Computed values

PdIn [Pm-3m], (111) biaxial strain, ε = -2%
functional: WC
V/N: 17 Å^3/atom

ZnSb2Se [R3m]
functional: rVV10
min. optical phonon freq. at Γ (imag. as negative): 32.29 cm⁻¹

SnGe2 [P-3m1], (0001) biaxial strain, ε = -1%
functional: r²SCAN
perpendicular strain ε⊥ along the (0001) normal: 0.398 %

In2SrF4 [I4/mmm]
functional: rVV10
remark: without LO-TO splitting
highest Γ-point phonon frequency: 336 cm⁻¹

ZnHgGe2O6 [R3]
functional: GGA-PBEsol
remark: without LO-TO splitting
highest Γ-point phonon frequency: 694 cm⁻¹

TlScF6 [R-3]
functional: r²SCAN
heat of formation: -3.1 eV per atom

lithium manganese dioxide [P2/c]
functional: HSE
net magnetic moment μ: 0.0 Bohr magnetons per atom

orthorhombic TiNiSi [Pnma]
functional: GGA-PBEsol
density ρ: 5.822 g/cm^3
mean nearest-neighbour distance: 2.375 Å
a-axis length: 6.093 Å
lattice parameter b: 3.626 Å
cell parameter along the c axis: 6.953 Å
average nearest-neighbor distance at the 12-coordinate Ni site: 2.608 Å
experimental value: a = 6.139 Å (powder, Guinier X-ray diffraction, on the paper's own axes)

Ru5Rh3 [Amm2]
functional: r²SCAN
theoretical band-gap energy: 0.0 eV

Hf2N [P42/mnm]
functional: GGA-PBEsol
average DOS within approximately ±0.4 eV of the Fermi level: 0.420 states/eV per atom
max. Γ phonon freq. (computed cell): 572.1 cm⁻¹

dititanium nitride [P-3m1]
functional: GGA-PBEsol
average DOS within approximately ±0.2 eV of the Fermi level: 1.083 states/eV per atom
mean Fermi speed: 2.079 10⁵ m/s
direction-averaged Drude plasma frequency: 3.952 eV
free-carrier plasma energy in the ab plane: 3.790 eV
unscreened plasma frequency along c: 4.258 eV
mean ρ0 × λ over crystal directions: 7.709 10⁻¹⁶ Ω m²

TiTa3Zr2N6 [R32]
functional: r²SCAN+SOC
V/N: 11 Å^3/atom

hexagonal Sc3In [P63/mmc]
functional: OFR2
average DOS within approximately ±0.2 eV of the Fermi level: 1.835 states/eV per atom

CaMg2Hg2 [I4/mmm], on the lattice of CaMg2Au2
functional: HSE
theoretical band-gap energy: 0.0 eV

ordered Sn0.25Si0.375Ge0.375 [Pm]
functional: PET-OMAD-S (machine-learned potential)
B0: 63 GPa

CdHg3STe3 [Amm2]
functional: PET-OMAD-S (machine-learned potential)
V/N: 32 Å^3/atom